First-principles data

| compound | space group | case | method | remark | result | lab value |
|---|---|---|---|---|---|---|
| LaLuO3 | P-6m2 | - | HSE06 hybrid DFT | - | computed electronic band gap 3.15 eV | LaLuO3 (Pnma): optical gap 5.6 eV (at an unstated temperature, on a single crystal) |
| Cd2SiTe4 | I-42m | - | PET-MAD-S 1.6+D3(BJ) (machine-learned potential) | - | B_0 27 GPa | - |
| MgMoN2 | P63/mmc | +3% biaxial strain in the (10-10) plane | r2SCAN+D3(BJ) | - | static dielectric constant ε_0 16.2 | - |
| BaLuF5 | P4/mmm | - | r2SCAN meta-GGA | - | static dielectric constant ε_0 11.9 | - |
| Ir2Cu2Pd | C2/m | - | OFR2 | - | average volume per atom 13.3 Å³/atom | - |
| ordered Ba0.5Sr0.5AgAs | P-3m1 | - | r2SCAN meta-GGA | - | isotropic shear modulus μ (Hill approximation) 34.11 GPa; E_VRH 84.28 GPa; elastic stiffness c11 122.4 GPa; elastic stiffness c12 40.02 GPa; elastic stiffness c13 25.96 GPa | - |
| VFeCoZn | F-43m | - | r2SCAN-L | - | formation energy from the elements -0.10 eV per atom | - |
| copper(I) dicyanamide (CuC2N3) | Cmcm | - | HLE17 | - | computed electronic band gap 3.62 eV | - |
| VNb | Cmmm | - | DFT (PBEsol) | - | B_0 184 GPa | VNb (alloy, Im-3m): bulk modulus 153.8 GPa (from elastic constants measured by in-situ neutron diffraction) |
| PdIn2 | Fm-3m | - | DFT-LDA | - | formation energy from the elements -0.44 eV per atom | - |
| Rb3AgBr2 | I4/mmm | - | HSE06 hybrid DFT | - | average volume per atom 45.1 Å³/atom | - |
| Ga2AlPSb2 | P3m1 | - | r2SCAN-L | doubtful: it includes the strain energy of another functional's geometry | formation energy from the elements -0.26 eV per atom | - |
| MgZrN2 | R-3m | - | r2SCAN meta-GGA | - | a 3.212 angstrom; c-axis lattice parameter 15.37 angstrom; calculated density 5.207 g/cm^3; average nearest-neighbour interatomic distance 2.238 angstrom; mean interatomic distance between magnesium and its 6 nearest neighbouring atoms 2.286 angstrom | - |
| Ba4N2HI | R-3m | uniaxial strain ∥ [0001]: +2.25% | r2SCAN meta-GGA | - | mean transverse normal strain -0.477 % | - |
| Ca2RhCuGa | Imm2 | - | r2SCAN meta-GGA | without LO-TO splitting | highest-frequency Γ mode without LO–TO splitting 231 1/cm | - |
| PtSi2 | Pnnm | - | HSE06 hybrid DFT | - | average volume per atom 15.8 Å³/atom | - |
| La2Rh4NiPdB2 | I4/mmm | uniaxial strain ∥ [001]: +3% | r2SCAN meta-GGA | - | a 5.989 angstrom; c-axis lattice parameter 8.652 angstrom; calculated density 9.375 g/cm^3; average nearest-neighbour interatomic distance 2.291 angstrom; minimum first-shell coordination distance d_min of Ni 2.056 angstrom; distance from nickel to the furthest atom in its first coordination sphere 2.056 angstrom | - |
| W2Mo4Co3Ru | Amm2 | - | SevenNet-l3i5 (machine-learned potential) | doubtful: the cell and its end members may not have kept one structure | mixing energy relative to WMo2Co2 and WMo2Ru2 in the I4mm structure -3.808 meV atom⁻¹ | - |
| CaIn2PbCl6 | R3 | - | DFT (PBEsol) | - | formation energy from the elements -1.40 eV per atom | - |
| SrLa2Cu | P4mm | keeping the SrLa2Ag lattice | HSE03 | - | near-Fermi-level density of states (DOS, window half-width ≈ 0.2 eV) 1.087 states/eV per atom; Fermi velocity averaged over the Fermi surface 2.442 10⁵ m/s | - |
| SnZnTe2 | R3m | - | rev-vdW-DF2 | - | calculated density 5.505 g/cm^3; average nearest-neighbour interatomic distance 2.718 angstrom; a 4.281 angstrom; c-axis lattice parameter 25.04 angstrom; ⟨d_NN⟩ (Te site, 3-fold coordination) 2.765 angstrom | - |
| zinc selenide (ZnSe) | R3m | - | DFT (PBEsol) | - | computed minimum direct energy gap 1.273 eV | ZnSe (F-43m): band gap 2.58 eV (298 K, direct) |
| TiIr7 | Fm-3m | -1% biaxial strain in the (001) plane | HISS+SOC | - | average volume per atom 13.7 Å³/atom | - |
| NbV2In3 | C2/m | - | DFT (PBEsol) | - | formation energy from the elements 0.17 eV per atom | - |
| AlB2P2As | Imm2 | -0.5% equibiaxial strain in (100) | HSE06 hybrid DFT | - | computed minimum direct energy gap 1.081 eV; strain energy per atom 0.774 meV atom⁻¹; average of the two in-plane principal stresses (tension taken as positive) -1.623 GPa | - |
| NaLuO2 | R3m | keeping the NaScO2 lattice | HSE06 hybrid DFT | - | computed minimum direct energy gap 6.097 eV | - |
| SrCuIn3 | I4mm | - | r2SCAN+SOC | - | near-Fermi-level density of states (DOS, window half-width ≈ 0.2 eV) 0.357 states/eV per atom | - |
| KRbIn2As2O | Cm | [010], [100] shear strain component = +1.5% | SOGGA | - | strain energy per atom 0.354 meV atom⁻¹; shear stress 0.291 GPa | - |
| ordered In0.75Al0.25As | P3m1 | - | HSE06 hybrid DFT | - | frequency of the lowest Γ-point optical mode (negative values denote imaginary frequencies) 39.35 1/cm | - |
| aluminum niobate (AlNbO4) | P21212 | - | PET-OMAD-S (machine-learned potential) | - | average volume per atom 10.2 Å³/atom | - |
| silver fluoride (AgF) | I4/mmm | keeping the HgF lattice | v2-sregTM | - | near-Fermi-level density of states (DOS, window half-width ≈ 0.2 eV) 0.563 states/eV per atom; Fermi velocity averaged over the Fermi surface 1.242 10⁵ m/s | - |
| NbWHfC3 | P3m1 | - | r2SCAN meta-GGA | - | formation energy from the elements -0.08 eV per atom | - |